Calculated properties

Q: What does optPBE-vdW give for orthorhombic ordered CdS0.25Te0.75 (Pmn21, #31)?
A: The volume per atom is 34 Å^3/atom.

Q: What does DFT (r2SCAN) give for LaYTa2O8 (P2) (-1.2% biaxial strain in the (001) plane)?
A: The volume per atom is 13 Å^3/atom.

Task: estimate the DFT (r2SCAN) result for orthorhombic Ti2Cr2CN (Imma, #74).
Answer: volume per atom 11 Å^3/atom

Task: estimate the r2SCAN+D3(BJ) result for MgTe (R-3m) (+0.5% biaxial strain in the (0001) plane).
Answer: volume per atom 33 Å^3/atom
In the lab, unstrained MgTe (P63mc) shows a volume of 32.42 Å³/atom (diffraction).

Task: estimate the DFT-PBEsol result for Co3Cu2Ge (Cmmm).
Answer: volume per atom 11 Å^3/atom

Task: estimate the vdW-DF2 result for monoclinic MgSnN2 (Cm, #8).
Answer: volume per atom 15 Å^3/atom

Q: What does DFT (LDA) give for monoclinic ordered Sn0.5Si2.5N4 (Pm, #6)?
A: The volume per atom is 11 Å^3/atom.

Task: estimate the DFT (LDA) result for TiSnO4 (I-4m2) (+3% biaxial strain in the (001) plane).
Answer: volume per atom 13 Å^3/atom

Q: What does rVV10 give for cubic MgTiIrZn (F-43m, #216)?
A: The volume per atom is 16 Å^3/atom.

Task: estimate the MACE-MPA-0 (machine-learned potential) result for triclinic ordered Pt5Si0.5Ge0.5 (P-1, #2).
Answer: volume per atom 16 Å^3/atom

Q: What does DFT (LDA) give for tetragonal ordered Mg0.5Cd0.25Zn0.25Te (P-4m2, #115) (at 1.5 GPa)?
A: The volume per atom is 30 Å^3/atom.

Q: What does HISS give for rhombohedral Ca2Co3Au (R-3m, #166) (under biaxial strain of +2% in the (10-10) plane)?
A: The volume per atom is 20 Å^3/atom.